| crystal | symmetry | case | measured | method | remark | result |
|---|---|---|---|---|---|---|
| pyrochlore-type In2Si2O7 | - | - | In2Si2O7 (C2/m): volume = 11.89 Å³/atom (300 K, diffraction) | PBEsol | - | volume 9.6 Å³ per atom |
| perovskite MgGeO3 | Pnma | - | MgGeO3 (ilmenite, R-3): density = 4.97 g/cm³ | r²SCAN+D3(BJ) | - | density 5.299 g/cm³; mean distance to the nearest neighbour 1.915 Å; lattice constant a 5.118 Å; lattice constant b 7.207 Å; lattice constant c 4.926 Å; shortest distance from Mg to another atom 2.023 Å |
| WCrP8 | C2 | - | - | r²SCAN | - | mean distance from the W site to its 6 nearest neighbours 2.411 Å |
| NiAg9Ta2 | I4/mmm | ordered, space group I4/mmm, 56% unlike pairs | - | MACE-MPA-0 (machine-learned potential) | - | volume 17.5 Å³ per atom |
| C4H6As10 | P21/c | - | - | HISS | - | calculated smallest direct gap 0.816 eV |
| ordered In0.5Ga0.5P0.5Sb0.5 | P3m1 | - | - | PBEsol | - | volume 26.8 Å³ per atom |
| Co3Ti | Pm-3m | in the ZrCo3 lattice | - | PBEsol | - | elastic Debye temperature 430.9 K |
| LuSc3La2O9 | P3m1 | - | - | SevenNet-0 (machine-learned potential) | - | elastic constant C11 170.1 GPa; elastic constant C12 176.4 GPa; elastic constant C13 100.3 GPa; elastic constant C33 158.3 GPa; elastic constant C44 62.85 GPa |
| Sn3TiS8 | P3m1 | uniaxial strain ε = -2% along [1-100] | - | rev-vdW-DF2 | - | volume 22.1 Å³ per atom |
| W2Ta3Ni | P4/mmm | - | - | HSE06 | - | density of states within about 0.2 eV of the Fermi level 0.693 states/eV per atom |
| Cs3InF6 | Fm-3m | - | - | SCAN+rVV10 | - | volume 22.4 Å³ per atom |
| Au4YLa3Ge4 | C2/m | - | - | r²SCAN+SOC | doubtful: it includes the strain energy of another functional's geometry | energy of formation -0.98 eV per atom |